Computed values

When InLiO (space group P4222) (at 6 GPa) is calculated with PBE, the lattice constant a is 6.174 Å, the lattice constant c is 4.912 Å, the density is 4.887 g/cm³, the mean distance to the nearest neighbour is 1.914 Å, the shortest distance from In to its first shell of neighbours is 2.235 Å and the longest distance from In to its first shell of neighbours is 2.235 Å. When FeAlNAs (space group P3m1) is calculated with PBE (remark: not the ground state), the lattice constant a is 3.417 Å, the lattice constant c is 6.252 Å, the density is 4.511 g/cm³ and the mean distance to the nearest neighbour is 2.048 Å. When Hf3SiO8 (space group Immm) (-0.75% biaxial strain in the (100) plane) is calculated with r2SCAN, the lattice constant a is 6.203 Å, the lattice constant b is 6.514 Å, the lattice constant c is 6.577 Å, the density is 8.643 g/cm³, the mean distance to the nearest neighbour is 1.901 Å and the shortest distance from Si to its first shell of neighbours is 1.802 Å. When Al2TaNbS8 (space group #5) is calculated with PBEsol, the lattice constant a is 7.706 Å, the lattice constant b is 9.938 Å, the lattice constant c is 7.708 Å, the density is 3.288 g/cm³, the mean distance to the nearest neighbour is 2.267 Å and the β of the conventional cell is 90.00 °. When CrF3 (space group #167) is calculated with PBEsol, the lattice constant a is 4.909 Å, the lattice constant c is 13.22 Å, the density is 3.936 g/cm³ and the mean distance to the nearest neighbour is 1.908 Å. In the lab, it shows a = 4.98, c = 13.22 Å (trigonal) and a density of 3.8 g/cm³ (288 to 298 K). We ran PBE+D3(BJ) on Zr2SSeTe2 (space group #156) (under uniaxial strain of +2% in the [1-100] direction) and found that its lattice constant a is 3.787 Å, its lattice constant c is 12.88 Å, its density is 5.771 g/cm³, its mean distance to the nearest neighbour is 2.723 Å, its shortest distance from S to its first shell of neighbours is 2.554 Å and its longest distance from S to its first shell of neighbours is 2.562 Å. When BaPbN2C2S2Cl2 (space group #6) is calculated with PBEsol, the lattice constant a is 5.734 Å, the lattice constant b is 4.424 Å, the lattice constant c is 8.551 Å, the density is 4.132 g/cm³, the mean distance to the nearest neighbour is 1.952 Å and the β of the conventional cell is 99.98 °. When LaMn2Si2 (space group I4/mmm) (+1.5% biaxial strain in the (001) plane) is calculated with PBEsol, the lattice constant a is 4.026 Å, the lattice constant c is 10.34 Å, the density is 6.046 g/cm³, the mean distance to the nearest neighbour is 2.524 Å, the shortest distance from La to its first shell of neighbours is 3.144 Å and the longest distance from La to its first shell of neighbours is 3.276 Å. In the lab, unstrained LaMn2Si2 (I4/mmm) shows a = 4.108, c = 10.685 Å (diffraction). We ran rev-vdW-DF2 on FeBN2 (space group #187) and found that its lattice constant a is 2.822 Å, its density is 3.681 g/cm³ and its mean distance to the nearest neighbour is 1.630 Å. We ran PBE on GeSi2N4 (space group #6) (-0.75% equibiaxial strain in (010)) and found that its lattice constant a is 7.727 Å, its lattice constant b is 2.994 Å, its lattice constant c is 7.756 Å, its density is 3.937 g/cm³, its mean distance to the nearest neighbour is 1.750 Å and its shortest distance from Ge to its first shell of neighbours is 1.816 Å. We ran PBEsol on cubic CdF2 and found that its lattice constant a is 5.384 Å, its density is 6.402 g/cm³, its mean distance to the nearest neighbour is 2.331 Å, its shortest distance from Cd to its first shell of neighbours is 2.331 Å and its longest distance from Cd to its first shell of neighbours is 2.331 Å. In experiments on it, a = 5.39 Å (cF12) and the density is 6.39 g/cm³. When CsPb2Cl5 (space group #140) (at p = 3 GPa) is calculated with PBEsol, the lattice constant a is 7.857 Å, the lattice constant c is 13.48 Å, the density is 5.785 g/cm³ and the mean distance to the nearest neighbour is 2.872 Å. In the lab, CsPb2Cl5 (I4/mcm) at ambient pressure shows a = 8.107, c = 14.698 Å (223 K, diffraction). We ran PBE+U on Mg3Cr2O7 (space group #63) and found that its lattice constant a is 17.84 Å, its lattice constant b is 5.128 Å and its lattice constant c is 5.406 Å. We ran PBEsol on Ge7Sn (space group #156) (+2% equibiaxial strain in (0001)) and found that its lattice constant a is 4.169 Å, its lattice constant c is 13.34 Å, its density is 5.187 g/cm³, its mean distance to the nearest neighbour is 2.500 Å, its shortest distance from Ge to its first shell of neighbours is 2.465 Å and its longest distance from Ge to its first shell of neighbours is 2.638 Å. When NiAs-type VP is calculated with LDA, the lattice constant a is 3.067 Å, the lattice constant c is 6.214 Å, the density is 5.374 g/cm³ and the mean distance to the nearest neighbour is 2.356 Å. Measurements on it find a = 3.18, c = 6.22 Å (powder X-ray diffraction) and a density of 4.7 g/cm³ (NiAs type, 298 K). We ran PBE on SnGeO4 (space group #31) and found that its lattice constant a is 3.093 Å, its lattice constant b is 9.342 Å, its lattice constant c is 4.633 Å, its density is 6.335 g/cm³, its mean distance to the nearest neighbour is 1.963 Å and its shortest distance from O to its first shell of neighbours is 1.911 Å. We ran PBEsol on MgInAlO4 (space group R3m) and found that its lattice constant a is 3.281 Å, its lattice constant c is 25.16 Å, its density is 4.887 g/cm³, its mean distance to the nearest neighbour is 1.944 Å, its shortest distance from O to its first shell of neighbours is 1.861 Å and its longest distance from O to its first shell of neighbours is 2.174 Å. We ran PBE on Hf3TaNb2C6 (space group #164) (-2.4% equibiaxial strain in (11-20)) and found that its lattice constant a is 3.174 Å, its lattice constant c is 15.46 Å, its density is 11.78 g/cm³, its mean distance to the nearest neighbour is 2.211 Å, its shortest distance from C to its first shell of neighbours is 2.196 Å and its longest distance from C to its first shell of neighbours is 2.303 Å. We ran PBEsol on YInH6O6 (space group #174) and found that its lattice constant a is 6.409 Å, its lattice constant c is 3.294 Å, its density is 4.334 g/cm³ and its mean distance to the nearest neighbour is 1.171 Å. We ran PBEsol on LaZnSn (space group #46) (under uniaxial strain of +0.8% in the [010] direction) and found that its lattice constant a is 4.703 Å, its lattice constant b is 8.090 Å, its lattice constant c is 7.910 Å, its density is 7.129 g/cm³, its mean distance to the nearest neighbour is 2.819 Å and its shortest distance from Zn to its first shell of neighbours is 2.555 Å. We ran PBE+U on LiCo2Al3O8 (space group #160) and found that its lattice constant a is 5.740 Å and its lattice constant c is 14.04 Å. We ran PBE+D3(BJ) on Ga2B4N5As (space group #156) (at p = 1.5 GPa) and found that its lattice constant a is 2.576 Å, its lattice constant c is 21.77 Å, its density is 4.348 g/cm³, its mean distance to the nearest neighbour is 1.717 Å, its shortest distance from B to its first shell of neighbours is 1.488 Å and its longest distance from B to its first shell of neighbours is 1.570 Å. When ScMn5Fe2O12 (space group C2/m) is calculated with PBE+U, the lattice constant a is 10.46 Å, the lattice constant b is 7.655 Å, the lattice constant c is 7.319 Å and the β of the conventional cell is 134.1 °. We ran r2SCAN on HfMo2TiO8 (space group #10) and found that its lattice constant a is 4.679 Å, its lattice constant b is 3.144 Å, its lattice constant c is 9.355 Å, its density is 6.591 g/cm³, its mean distance to the nearest neighbour is 2.001 Å and its β of the conventional cell is 90.20 °.